DFT results

Ru₂V [Immm, No. 71], -1.6% biaxial strain in the (100) plane | rev-vdW-DF2 | average DOS within approximately ±0.2 eV of the Fermi level 1.382 states/eV per atom | average Fermi velocity 3.391 10⁵ m/s
ScInAl2O6 [P-3m1], at 8 GPa | rMS-RPBEl | atomic volume 10.5 Å3/atom
PtRh₂Cu [I4/mmm, No. 139] | r²SCAN+SOC | atomic volume 13.6 Å3/atom
VTaSi [Imma, No. 74] | MACE-MPA-0 (machine-learned potential) | lowest zone-center optical phonon frequency (negative if imaginary) 109.5 cm^-1
Au₂Na₃I [P4/mmm, No. 123] | SevenNet-0 (machine-learned potential) | lowest zone-center optical phonon frequency (negative if imaginary) 23.45 cm^-1
Ga₂InB₂P₅ [R3m, No. 160] | M06-SX | computed electronic band gap 0.84 eV
BiZn₄Ba₂P₃ [C222, No. 21] | DFT (PBEsol) (remark: doubtful) | mixing enthalpy with respect to I4/mmm BaZn₂Bi₂ and I4/mmm BaZn₂P₂ 34.56 meV atom⁻¹
Sn₂GaMgBa [I4̄m2, No. 119] | SevenNet-0 (machine-learned potential) | E_f -0.48 eV per atom
Ga₂Cu₂Se₃S [C2, No. 5], at 4 GPa | r2SCAN meta-GGA (remark: without LO-TO splitting) | highest phonon wavenumber at q = 0 (without LO–TO splitting) 354 cm^-1
Al₃GaAsSb₃ [R3m, No. 160], -1.5% uniaxial strain along [1-100] | HSE06 hybrid DFT | computed smallest valence-to-conduction band gap at the same k-point 0.832 eV
AlIn₂ScN₄ [Amm2, No. 38], at 12 GPa | PBE0 | computed electronic band gap 3.34 eV
TaN [I41md], +2.4% biaxial strain in the (001) plane | r2SCAN meta-GGA | atomic volume 11.2 Å3/atom [observed: unstrained TaN (P6/mmm): volume = 11.31 Å³/atom (diffraction)]